Simulation summary

| Formula | Space group | Case | experimental value | Method | Remark | Result |
|---|---|---|---|---|---|---|
| NaLi2Sb | R3m | - | - | HSE | - | computed bandgap energy 1.19 eV |
| TlPbLaCl6 | P-6 | - | - | r2SCAN+rVV10 | - | atomic volume 25.8 Å3/atom |
| IrSb2 | P21/c | temperature: 300 | - | Boltzmann equation in r2SCAN | - | isotropic average of the lattice thermal conductivity tensor at 300 K (Boltzmann transport, r2SCAN meta-GGA) 14.10 W m⁻¹ K⁻¹ |
| LiZnN | P4/nmm | - | LiZnN (F-43m): volume 9.67 Å³/atom (diffraction) | rev-vdW-DF2 | - | atomic volume 10.3 Å3/atom |
| calcium bromide chloride | Pbca | - | - | r2SCAN+rVV10 | - | density 3.27 g/cm^3; energy relative to competing phases -1 meV per atom; cohesion energy 4.22 eV per atom |
| Li2CuAl | F-43m | - | - | r2SCAN+rVV10 | - | atomic volume 13.5 Å3/atom |
| nitrosyl fluoride | Pmn21 | - | NOF (solid): density 1.719 g/cm³ (solid, below melting point) | rev-vdW-DF2 | - | density 1.85 g/cm^3; energy relative to competing phases -34 meV per atom |
| AuSbSe | Pca21 | - | - | HSE06 with spin-orbit coupling | - | HSE06+SOC band gap 0.46 eV; HSE06 spin splitting at the valence band maximum 150 meV; HSE06 spin splitting at the conduction band minimum 102 meV; valley splitting at the valence band maximum (HSE06) 150 meV; offset of the smallest direct gap above the band gap from the HSE06 hybrid functional with spin-orbit interaction 0.12 eV |
| Hf3C2As | P63/mmc | wavelength: 633, thickness: 10 | - | PBEsol, from the optical spectrum | - | intraband plasma energy ħω_p 4.17 eV |
| PrNi4Sn2 | I4/mcm | - | - | r2SCAN, Reuss's bound at 300 K | - | bulk modulus in the Reuss approximation at T = 300 K from the r2SCAN meta-GGA 123.3 GPa |
| Lu4Ir2Sb3 | P-3m1 | - | - | r²SCAN | - | ΔH_f -1.00 eV per atom |
| LaRu2Ga2B | P4/mmm | - | - | r²SCAN | - | atomic volume 16.5 Å3/atom |
| Ag2CdTeI2 | Pmn21 | - | - | r2SCAN+rVV10 | - | ΔH_f -0.34 eV per atom |
| Tl4SrV2O8 | R-3m | - | - | G0W0 with spin-orbit coupling | - | computed bandgap energy 3.83 eV |
| yttrium dodecaboride | Fm-3m | - | - | r2SCAN, from the Fermi surface | - | direction-averaged plasma frequency 5.32 eV |
| potassium germyl | P21/m | - | - | r2SCAN+rVV10 | - | computed direct gap E_g^dir 2.82 eV |
| Pb(OH)2 | Fdd2 | - | - | r2SCAN+rVV10 | - | computed bandgap energy 3.91 eV |
| Ag3SnF7 | Cm | - | - | r²SCAN | - | density 6.08 g/cm^3; energy relative to competing phases 28 meV per atom; cohesion energy 3.51 eV per atom |
| CsNb9S18 | P-6m2 | - | - | r²SCAN | the magnetic order is undecided | magnetization M 0.07 μ_B/atom |
| copper(I) vanadate | Pmn21 | - | Cu3VO4 (I-42m): optical gap 1.17 eV (roughly, at an unstated temperature, by diffuse reflectance, on a powder) | HSE06 with spin-orbit coupling | - | computed bandgap energy 1.97 eV |
| Na2MgSnTe4 | I-4 | - | - | r2SCAN+rVV10 | - | density 4.03 g/cm^3; cohesion energy 2.93 eV per atom |
| Li5H4F | R3m | - | - | r²SCAN | - | clamped-ion dielectric permittivity ε(∞) 2.72; frequency of the lowest-lying optic mode at the zone centre 115 cm^-1; maximum zone-center phonon frequency with LO-TO splitting 1161 cm^-1; mean polar phonon frequency 511 cm^-1 |
| Cu3Zn2S5 | P63/mmc | - | - | r²SCAN | - | magnetization M 0.00 μ_B/atom |
| Cs3BiO4 | Pmmn | - | - | r2SCAN+rVV10 | - | computed bandgap energy 2.41 eV |